We ran hybrid DFT (HSE06) on an isolated sheet of Sn2SSe (on the lattice of Ge2SSe) and found that its ionisation energy is 4.51 eV.

When Ga6Ni2Co4Y (Immm, No. 71) is calculated with DFT-PBE, the max. atomic spin moment ms is 0.120 μB.

We ran DFT-PBEsol on FeSi-type MnSi (-1% biaxial strain in the (001) plane) and found that its magnetization M is 0.48 μ_B/atom. Experiment gives unstrained MnSi (P213) a saturation moment per atom of 0.2 μB (below Curie temperature).

When TiHf4C5 (R-3m, No. 166) is calculated with DFT-PBE, the mean density of states in a window of roughly ±0.2 eV centred on EF is 0.148 states/eV per atom.

We ran MACE-MPA-0+D3(BJ) (machine-learned potential) on NaAlAsI (Fmmm) (+0.5% biaxial strain in the (010) plane) and found that its cell volume per atom is 26.0 Å³ per atom.

We ran PET-MAD-S 1.6+D3(BJ) (machine-learned potential) on Sn2Ni2ZrHf (R3m, No. 160) (-1% uniaxial strain along [0001]) and found that its E_strained − E_unstrained is 1.001 meV atom⁻¹ and its stress along the uniaxial loading direction (positive for tension) is -1.752 GPa.

When Gd3ReO7 (Cmcm) is calculated with PBE+U, the cell volume per atom is 13.8 Å³ per atom. Experimentally, it has a volume of 13.27 Å³/atom (diffraction).

When Cd4Hg2SSe5 (P3m1) is calculated with PET-OMAD-S (machine-learned potential), the lowest optical phonon frequency at Γ (imaginary shown as negative) is 17.93 cm-1.